DFT results

* MoS2, sheet, +4% biaxial strain in its plane: DFT-PBEsol calculated minimum direct band gap 1.377 eV
* trigonal YGaAlN₃ in P3m1: mBJ calculated minimum direct band gap 2.397 eV
* monoclinic SnGe₃Si₁₂ in Cm, biaxial ε∥ = +0.8%, (100) plane: DFT (r2SCAN) calculated minimum direct band gap 0.550 eV
* beta-AlGaO₃: DFT (r2SCAN) calculated minimum direct band gap 3.989 eV; vs experiment: AlGaO3 (alloy, R-3c): band gap = 6.45 eV (film, XPS energy-loss onset)
* rock-salt MgS in Fm-3m, +3.6% shear, axes [001] and [110]: GW (G₀W₀@PBE) calculated minimum direct band gap 4.799 eV
* tetragonal TiZrO₄ in P-4m2: GW (G₀W₀@LDA) calculated minimum direct band gap 3.918 eV; vs experiment: TiZrO4 (alloy, Pbcn): band gap = 3.65 eV (diffuse reflectance at room temperature)
* BiSbSe₃, 2D form, +2.4% in-plane biaxial strain: PBE0@PBE calculated minimum direct band gap 1.753 eV
* Li2PdO2 in Immm: DFT-PBEsol calculated minimum direct band gap 1.748 eV
* orthorhombic Ca₃NAs in Pnma, (010) plane strained biaxially by +1.5%, remaining dimensions unchanged: DFT-PBEsol calculated minimum direct band gap 0.902 eV
* monoclinic MgZnSiO₄ in C2/m, uniaxially strained by -1% along [010]: HSE06@PBE calculated minimum direct band gap 5.343 eV
* Si2AsP, sheet, +4% biaxial strain in its plane: hybrid DFT (HSE06) calculated minimum direct band gap 2.177 eV
* orthorhombic Cd₃Se₂Te in Cmc2₁: DFT-PBEsol calculated minimum direct band gap 0.209 eV
* tetragonal RuIn₃ in P4₂/mnm, uniaxially strained by -1.5% along [001]: DFT (r2SCAN) calculated minimum direct band gap 0.774 eV
* low quartz (SiO₂), biaxial ε∥ = -1%, (0001) plane: hybrid DFT (HSE06) calculated minimum direct band gap 8.036 eV; vs experiment: unstrained SiO2 (P42/mnm): optical gap = 8.75 eV (single crystal, 290 K, optical absorption threshold)
* MoSSe, 2D form: hybrid DFT (HSE06) calculated minimum direct band gap 2.237 eV
* tetragonal GeSi₅N₈ in I-4, uniaxially strained by +0.75% along [110]: HSE06@PBE calculated minimum direct band gap 5.455 eV